Computed values

When the thallium sodium zinc oxide TlNaZn3O4 [#8] is calculated with r2SCAN, the calculated smallest direct gap is 2.376 eV.

We ran PBEsol on the lanthanum copper phosphide La2Cu4P3 [#119] (remark: without LO-TO splitting) and found that its highest zone-center phonon is 379 cm-1.

We ran GW (G0W0@HSE06) on the lanthanum tantalum niobium oxide La2TaNbO8 [#5] (+1.6% biaxial strain in the (100) plane, other dimensions held) and found that its calculated band gap is 6.0 eV.

When the indium telluride InTe2 [#12] is calculated with LDA, the calculated band gap is 0.0 eV.

When Mg4Ce2PtCu intermetallic [#38] is calculated with PBEsol, the lattice constant a is 8.157 Å, the lattice constant b is 4.256 Å, the lattice constant c is 9.990 Å, the density is 6.091 g/cm³, the mean distance to the nearest neighbour is 2.794 Å and the shortest distance from Ce to its first shell of neighbours is 2.895 Å.

When CoCu6Al7 [P2/m] is calculated with PBEsol, the lowest optical phonon at the zone centre (negative if imaginary) is 64.27 cm⁻¹.

When SnGeO4 [#141] is calculated with r2SCAN, the calculated band gap is 2.1 eV.

When the molybdenum chromium aluminum carbide Mo3CrAl2C2 [#156] (+6.75% shear strain between [1-100] and [11-20]) is calculated with PBEsol, the density of states within about 0.2 eV of the Fermi level is 0.695 states/eV per atom, the energy relative to the unstrained cell is 23.09 meV/atom and the shear stress is 8.402 GPa.

We ran HSE06 on L12 FePd3 [#221] (-1.6% uniaxial strain along [110]) and found that its magnetic moment is 1.1 μB/atom. Measurements on unstrained FePd3 (Cu3Au type, Pm-3m) find a saturation moment per atom of 1.09 μB (0 K, ordered state).

We ran optPBE-vdW on Pt4In3Ga intermetallic [#139] and found that its formation energy is -0.3 eV/atom.

We ran LDA on In2SeS [#160] and found that its calculated smallest direct gap is 0.388 eV.

We ran PBEsol on the vanadium telluride V5Te4 [#87] (at 1.5 GPa) and found that its density of states within about 0.2 eV of the Fermi level is 0.667 states/eV per atom, its spin polarisation near the Fermi level is -0.50 % and its largest spin moment on one atom is 0.083 μB.

We ran r²SCAN+D3(BJ) on C7H3F2N [#11] (remark: doubtful) and found that its hole mass (harmonic mean over directions) is 3.101 m_e.

When alpha-B2O3 [P3121] (+3% uniaxial strain along [0001], other dimensions held) is calculated with r2SCAN, the mean distance to the nearest neighbour is 1.368 Å, the shortest distance from B to its first shell of neighbours is 1.365 Å and the longest distance from B to its first shell of neighbours is 1.374 Å.

We ran rev-vdW-DF2 on Ga4Al4Te3SeS4 [P3m1] (-3% uniaxial strain along [11-20]) (remark: doubtful) and found that its electron effective mass is 0.48 m_e.

We ran LDA on NbPdNO [P4/nmm] (on the lattice of NbNiNO) and found that its density of states within about 0.2 eV of the Fermi level is 0.369 states/eV per atom.

When MnFe5PtCo intermetallic [#38] (at 7.5 GPa) is calculated with r2SCAN, the magnetic moment is 2.4 μB/atom.

When La4Ir3Zn [Pmm2] (+4.5% uniaxial strain along [100]) is calculated with r2SCAN, the lattice constant a is 4.217 Å, the lattice constant b is 4.369 Å, the lattice constant c is 10.86 Å, the density is 9.939 g/cm³, the mean distance to the nearest neighbour is 2.835 Å and the shortest distance from La to its first shell of neighbours is 2.804 Å.

When C2H6Hg [P21/c] is calculated with mBEEF (remark: doubtful), the hole mass (harmonic mean over directions) is 2.554 m_e.

When La2Rh3Ag intermetallic [#166] is calculated with r2SCAN, the elastic constant C33 is 185.6 GPa, the elastic constant C44 is 21.25 GPa, the Poisson's ratio (Hill average) is 0.389, the longitudinal speed of sound in a polycrystal is 4.095 km/s, the transverse speed of sound in a polycrystal is 1.748 km/s and the elastic Debye temperature is 218.7 K.

When VAu [P4/mmm] (+1.5% uniaxial strain along [001]) is calculated with AM05, the density of states within about 0.2 eV of the Fermi level is 1.262 states/eV per atom and the mean Fermi velocity is 3.423 10⁵ m/s.

When LaMn2SiGeC [P4mm] is calculated with r2SCAN, the density is 6.354 g/cm³, the mean distance to the nearest neighbour is 2.324 Å, the lattice constant a is 4.103 Å, the lattice constant c is 5.611 Å and the mean distance from the Mn site to its 2 nearest neighbours is 2.052 Å.

We ran MS1 on Ti3Ru2Ga3 intermetallic [#189] (remark: doubtful: it includes the strain energy of another functional's geometry) and found that its formation energy is -0.5 eV/atom.

When chalcopyrite CuGaS2 [I-42d] (-3.6% biaxial strain in the (110) plane) is calculated with PBEsol+D3(BJ), the calculated smallest direct gap is 0.986 eV. In the lab, unstrained CuGaS2 (chalcopyrite, I-42d) shows a band gap of 2.38 eV (298 K).

When La2Pt8NiPd intermetallic [#194] is calculated with r2SCAN, the density is 15.24 g/cm³, the mean distance to the nearest neighbour is 2.716 Å, the lattice constant a is 5.397 Å and the lattice constant c is 17.31 Å.

When Pb4GeS4Se [#160] is calculated with PET-OMat-S (machine-learned potential) (remark: without LO-TO splitting), the highest zone-center phonon is 235 cm-1.

We ran rev-vdW-DF2 on H2MnO2 [#12] (-3% biaxial strain in the (001) plane) and found that its magnetic moment is 0.0 μB/atom.

When the yttrium iron germanide YFe2Ge2 [#139] (on the lattice of YPt2Ge2) is calculated with vdW-DF-cx, the magnetic moment is 0.7 μB/atom.

We ran HSE06 on pavonite (AgBi3S5) (+3% biaxial strain in the (100) plane, other dimensions held) and found that its calculated smallest direct gap is 1.115 eV. In experiments on unstrained AgBi3S5 (C2/m), the band gap is 0.6 eV (polycrystal, 295 K, diffuse reflectance absorption edge).

We ran SevenNet-0 (machine-learned potential) on the calcium cobalt nickel silicide CaCoNiSi2 [#74] and found that its shear modulus (Hill average) is 42.39 GPa, its Young's modulus (Hill average) is 112.5 GPa, its highest zone-centre vibration of the computed cell is 357.1 cm⁻¹, its energy relative to the I-4m2 order is -5.692 meV/atom, its Poisson's ratio (Hill average) is 0.327 and its longitudinal speed of sound in a polycrystal is 5.937 km/s.

When the manganese cobalt silicide Mn2Co3Si [#194] (on the lattice of Ti2Co3Si) is calculated with rMS-RPBEl, the density of states within about 0.4 eV of the Fermi level is 0.884 states/eV per atom, the spin polarisation near the Fermi level is -48.15 % and the largest spin moment on one atom is 3.669 μB.

We ran rev-vdW-DF2 on Sc2STe2 [#166] (-0.8% biaxial strain in the (0001) plane) and found that its density of states within about 0.2 eV of the Fermi level is 0.217 states/eV per atom, its energy relative to the unstrained cell is 1.060 meV/atom and its mean in-plane stress, positive in tension is -0.721 GPa.